{"compound": "HfTaSi", "space_group": "P4/nmm", "system": "(100) surface plane, 5.7 Å film", "method": "rev-vdW-DF2", "DOS within ~0.2 eV of EF [states/eV per atom]": 1.089}
{"compound": "RbYTl2Cl6", "space_group": "R3", "method": "WC", "theoretical largest energy gap near the Fermi level [eV]": 4.461, "theoretical HOMO-LUMO gap [eV]": 4.461}
{"compound": "Sc2In3GaN6", "space_group": "Pm", "system": "neutral indium on the scandium site (site 2 of 2), 24-atom cell", "method": "HSE06", "theoretical largest energy gap near the Fermi level [eV]": 1.480, "theoretical HOMO-LUMO gap [eV]": 1.480}
{"compound": "LaY5Sb6", "space_group": "C2/m", "system": "substitutional strontium on the yttrium site (site 3 of 3), 1 in 15", "method": "r2SCAN", "DOS within ~0.4 eV of EF [states/eV per atom]": 0.162}
{"compound": "BaAu3Si", "space_group": "I4mm", "system": "(100) surface, 7.0 Å film", "method": "HSE06", "remark": "doubtful: it includes the strain energy of another functional's geometry", "surface energy per unit area [J/m2]": 0.68}
{"compound": "B2 FeSi", "method": "r2SCAN+SOC", "DOS within ~0.4 eV of EF [states/eV per atom]": 0.457}
{"compound": "ZrSn3O8", "space_group": "Immm", "method": "PBEsol", "me* [m_0]": 0.27}
{"compound": "Sc2HfB6", "space_group": "P6/mmm", "system": "(10-10) surface, 18.8 Å film", "method": "r2SCAN+SOC", "DOS within ~0.2 eV of EF [states/eV per atom]": 0.270}
{"compound": "NaO2Cl", "space_group": "C2/c", "system": "(100) surface, 5.8 Å film", "method": "PBEsol", "theoretical band gap [eV]": 3.09}
{"compound": "CaAl2S4", "space_group": "I422", "method": "BLYP", "theoretical largest energy gap near the Fermi level [eV]": 3.476, "theoretical HOMO-LUMO gap [eV]": 3.476, "observed": "CaAl2S4 (Fddd): band gap = 4.83 eV (single crystal, 13 K, optical absorption)"}
{"compound": "RaAs2O6", "space_group": "P-31m", "system": "neutral arsenic vacancy, 27-atom cell", "method": "r2SCAN", "total magnetic moment per cell [μ_B]": 5, "largest atomic spin magnetic moment [μ_B]": 0.657}
{"compound": "TiCo3Al2", "space_group": "Cmmm", "system": "(010) surface, 6.1 Å film", "method": "r2SCAN", "work function Φ [eV]": 4.59}
{"compound": "PtCu3", "space_group": "Pm-3m", "system": "(111) surface plane, 10.6 Å film", "method": "AM05", "DOS within ~0.2 eV of EF [states/eV per atom]": 0.388}
{"compound": "HfZr6N7", "space_group": "I4/mmm", "method": "TM", "remark": "doubtful: it includes the strain energy of another functional's geometry", "formation energy from the elements [eV atom⁻¹]": -1.89}
{"compound": "Y7Pt2Se2", "space_group": "Imm2", "system": "neutral platinum vacancy, 33-atom cell, from the pure elements", "method": "PBEsol", "formation energy [eV]": 3.46}
{"compound": "Ca3Au9Sn2", "space_group": "C2/m", "system": "(001) surface plane, 13.4 Å film", "method": "PBEsol", "surface energy per unit area [J/m2]": 0.93}
{"compound": "Ba2SiSe4", "space_group": "Ama2", "method": "HSE06", "theoretical largest energy gap near the Fermi level [eV]": 3.521, "theoretical HOMO-LUMO gap [eV]": 3.521}
{"compound": "AlPS4", "space_group": "C2/m", "system": "freestanding sheet, 2 layers", "method": "LDA", "CBM depth below vacuum [eV]": 4.24}
{"compound": "Pb2SO4F2", "space_group": "C2/c", "method": "HSE06", "lattice constant a [Å]": 14.40, "b [Å]": 4.465, "c [Å]": 8.697, "observed": "a = 14.242 Å (single crystal, single-crystal X-ray diffraction, on the paper's own axes)"}
{"compound": "Ga2AlBAs4", "space_group": "R3m", "system": "(11-20) surface, 7.7 Å film", "method": "HSE06", "theoretical smallest direct gap [eV]": 1.868}
{"compound": "ThSiSe", "space_group": "I4/mmm", "system": "substitutional nickel on the silicon site, 1 in 10", "method": "r2SCAN+rVV10", "remark": "doubtful", "DOS within ~0.4 eV of EF [states/eV per atom]": 0.267}
{"compound": "MnCr2TeO8", "space_group": "Cmmm", "system": "neutral tellurium on the chromium site, 24-atom cell", "method": "r2SCAN", "remark": "not the ground state", "DOS within ~0.4 eV of EF [states/eV per atom]": 0.185, "near-EF spin polarization [%]": 37.07, "total magnetic moment per cell [μ_B]": 13.1, "largest atomic spin magnetic moment [μ_B]": 2.701}
{"compound": "Cd4SSe3", "space_group": "C2/m", "system": "(010) surface plane, 7.9 Å film", "method": "r2SCAN+SOC", "CBM depth below vacuum [eV]": 4.78}
{"compound": "NbIr2Cu", "system": "(100) thin film, about 8 Å thick ({110} on the underlying tetragonal axes)", "method": "PBEsol", "DOS within ~0.2 eV of EF [states/eV per atom]": 0.880}
{"compound": "SrLaIr2Ge4", "space_group": "Amm2", "system": "(010) surface plane, 8.8 Å film", "method": "r2SCAN", "DOS within ~0.2 eV of EF [states/eV per atom]": 0.595}
{"compound": "In2SeS", "space_group": "Pmn2_1", "method": "PBEsol", "remark": "doubtful: it relaxed to a cell whose proportions differ from the given one's by over 8%", "polycrystalline shear wave velocity [km/s]": 1.854, "θD from the mean sound velocity [K]": 211.3}
{"compound": "MnFe2Ni", "space_group": "P4mm", "method": "PBEsol", "remark": "doubtful", "lowest zone-center optical phonon frequency (negative if imaginary) [cm-1]": 166.7}
{"compound": "Sr2Pt2Al3", "space_group": "C2/m", "method": "PBEsol", "atomic volume [Å^3/atom]": 21.7}
{"compound": "Pt2GaSi", "space_group": "P2_1/m", "system": "(001) surface plane, 12.5 Å film", "method": "r2SCAN", "mean nearest-neighbour (NN) spacing [Å]": 2.436, "slab thickness between the outermost nuclei [Å]": 11.27, "smallest interatomic separation [Å]": 2.383}
{"compound": "TiMnO4", "space_group": "P2/c", "system": "neutral manganese vacancy, 24-atom cell, from the pure elements", "method": "BEEF-vdW", "remark": "not the ground state; doubtful: it includes the strain energy of another functional's geometry", "formation energy [eV]": 8.43}
{"compound": "Ti2TaSi6", "space_group": "C222", "method": "HSE06", "DOS within ~0.2 eV of EF [states/eV per atom]": 0.231}
{"compound": "In4AlN5", "space_group": "I-4m2", "method": "MACE-MPA-0 (machine-learned potential)", "atomic volume [Å^3/atom]": 14.8}